DFT results

hexagonal cadmium telluride was studied in MACE-MPA-0 (machine-learned potential), where its V/N equals 36.9 Å³ per atom. When CdTe (F-43m) is measured, the volume is 34.01 Å³/atom (diffraction).
ordered HfGe0.5Si0.5O4 (I-4, #82) (+2% biaxial strain in the (100) plane) was studied in MACE-MPA-0 (machine-learned potential), where its V/N equals 10.5 Å³ per atom.
RuCrCN (P63mc) (at 2.5 GPa) was studied in r²SCAN, where its V/N equals 9.1 Å³ per atom.
Ni4GeSi3 (Pm) (+1% biaxial strain in the (001) plane) was studied in PET-OMat-S (machine-learned potential), where its V/N equals 12.6 Å³ per atom.
Within RPBE, cadmium metaarsenate (P-31m, #162) is found to have a V/N of 12.2 Å³ per atom. Experiment gives it a volume of 10.91 Å³/atom (293 K, diffraction).
Within PET-OMat-S+D3(BJ) (machine-learned potential), cubic yttrium oxide (-0.5% biaxial strain in the (001) plane) is found to have a V/N of 14.8 Å³ per atom. Experiment gives unstrained Y2O3 (Ia-3) a volume of 14.91 Å³/atom (diffraction).
ordered W0.25Mo0.75S2 (Pmm2, #25) (+2.4% biaxial strain in the (010) plane) was studied in PET-OMat-S+D3(BJ) (machine-learned potential), where its V/N equals 18.2 Å³ per atom.
Within RPBE, hexagonal WC (P-6m2) is found to have a V/N of 10.6 Å³ per atom. As measured, it has a volume of 10.38 Å³/atom (300 K, diffraction).